- SrCa2NAs (space group P4/mmm): WC volume 22.6 Å³ per atom
- SBr (space group Aea2, #41), at 4 GPa: rVV10 volume 23.8 Å³ per atom [experiment: SBr (Aea2) at ambient pressure: volume 30.02 Å³/atom (diffraction)]
- Ti$_{3}$NbAl$_{2}$N$_{2}$ (space group P3m1, #156): DFT (PBEsol) volume 13.1 Å³ per atom
- Sr$_{5}$Sb$_{2}$OTe (space group P4/mmm, #123): r2SCAN+rVV10 volume 32.2 Å³ per atom